Computed values

With LC-ωPBE, we obtain for C7H9NO6S (P-1) (at 0.5 GPa) a calculated direct gap Eg,dir of 9.478 eV.
Calculations on Ba3V2O8 (R-3m) (-2% biaxial strain in the (0001) plane) with GLLB-SC yield a calculated direct gap Eg,dir of 6.088 eV. In the lab, unstrained Ba3V2O8 (R-3m) shows a band gap of 3.57 eV (powder, UV-vis diffuse reflectance).
With vdW-DF2, we obtain for Sn3HfS3Se5 (P3m1) a calculated direct gap Eg,dir of 1.118 eV.
Calculations on an isolated sheet of InSiTe3 (-1.5% biaxial strain in its plane) with GW (G0W0 from r2SCAN) yield a calculated direct gap Eg,dir of 1.990 eV.
Calculations on ZnGa2SnN4 (Pm) with PBEsol yield a calculated direct gap Eg,dir of 0.237 eV.
With HSE06, we obtain for Cd3Zn2Se5 (I-4m2) a calculated direct gap Eg,dir of 1.799 eV. In the lab, Cd0.6Zn0.4Se (alloy, hexagonal wurtzite, P63mc) shows a band gap of 2.2 eV (film, 300 K, optical transmission).
Calculations on Cs2LiRhF6 (Fm-3m) with MGGAC yield a calculated direct gap Eg,dir of 3.172 eV.
Calculations on ScTlTe3 (Cmc21) (on the lattice of ScInTe3) with HSE06+D3(BJ) yield a calculated direct gap Eg,dir of 0.581 eV.
With HSE06, we obtain for CdHgZn2Te4 (Pm) (+2.4% biaxial strain in the (001) plane, other dimensions held) a calculated direct gap Eg,dir of 0.976 eV, a hole conductivity effective mass (directional harmonic mean) of 0.213 m₀ and an average in-plane stress (σxx + σyy)/2 (tensile > 0) of 2.182 GPa.
Calculations on C7H11NO4 (P21) with LDA yield a calculated direct gap Eg,dir of 4.497 eV.
Calculations on S (C2/c) (+0.75% biaxial strain in the (100) plane) with TPSSh yield a calculated direct gap Eg,dir of 3.157 eV.
Calculations on rhombohedral LaAlO3 (R-3c) (+1.5% shear strain between [0001] and [11-20]) with HSE06 yield a calculated direct gap Eg,dir of 5.192 eV and a median ħω of optical transitions of 10.67 eV. In experiments on unstrained LaAlO3 (perovskite, R-3c), the band gap is 5.6 eV.
With mTASK, we obtain for C9H5F3MoO3 (P1) (at 2 GPa) a calculated direct gap Eg,dir of 3.898 eV.
Calculations on YLuAl2O6 (P-3m1) (on the lattice of YLuSc2O6) with r²SCAN yield a calculated direct gap Eg,dir of 3.661 eV.
With LDA, we obtain for C17H15NO4 (P1) (at 6 GPa) a calculated direct gap Eg,dir of 2.086 eV.
With N12-SX, we obtain for C14H10 (P21) a calculated direct gap Eg,dir of 3.661 eV.
Calculations on Zr3N4 (Pnma) with GAM yield a calculated direct gap Eg,dir of 1.125 eV. Experimentally, Zr3N4 (cubic Th3P4 type, I-43d) has a band gap of 1.6 eV (direct; spectroscopy combined with theory, soft X-ray spectroscopy).
With GW (G0W0 from PBEsol), we obtain for Al2GeSe (I-42d) (at 4 GPa) a calculated direct gap Eg,dir of 1.902 eV.
Calculations on In2Ge2O7 (P43212) with vdW-DF-cx yield a calculated direct gap Eg,dir of 1.933 eV. Measurements on In2Ge2O7 (C2/m) find a band gap of 4.43 eV.
Calculations on SiN2 (Pa-3) (-1.2% biaxial strain in the (001) plane) with LDA yield a calculated direct gap Eg,dir of 5.840 eV.
Calculations on La6Mn2InGaS14 (P3) (no spin) with HISS yield a calculated direct gap Eg,dir of 2.031 eV and a total energy relative to the ferromagnetically initialized calculation of 3407 meV per Mn atom.
Calculations on NaMgSbCl6 (P312) with HSE06 yield a calculated direct gap Eg,dir of 4.162 eV.
Calculations on Sn3As4 (P-43m) (at 1 GPa) with B3PW91 yield a calculated direct gap Eg,dir of 1.697 eV.
With DD-RSH-CAM, we obtain for anatase TiO2 (+2.25% shear strain between [001] and [110]) a calculated direct gap Eg,dir of 4.950 eV. In the lab, unstrained TiO2 (anatase, I41/amd) shows a smallest direct gap of 3.5 eV.